crystal, symmetry, system, method, result, measured
Ru8CuAl7, "I4/mmm, no. 139", -, PET-OMat-S (machine-learned potential), average volume per atom 13.5 Å³ per atom, -
β-Si3N4, -, initial structure: P63, PET-OMAD-S+D3(BJ) (machine-learned potential), average volume per atom 10.4 Å³ per atom, "volume 10.40 Å³/atom (295 K, diffraction)"
NdTiO2S, "P4/mmm, no. 123", -, GGA-PBE, D_calc 5.603 g/cm^3; ⟨d_NN⟩ 2.235 angstrom; unit-cell edge length a 3.972 angstrom; length of lattice vector c 4.812 angstrom; average of the 12 shortest interatomic distances from the Nd site 3.016 angstrom, -
Pt, Fm-3m, at 1.5 GPa, revTPSS, electronic density of states near the Fermi level (within about 0.2 eV) 1.738 states/eV per atom; average Fermi velocity 4.397 10⁵ m/s; intraband plasma frequency ω_p (isotropic average) 8.919 eV; ρ × λ (directional average) 3.502 10⁻¹⁶ Ω m², Pt (Fm-3m) at ambient pressure: plasma energy 5.1 eV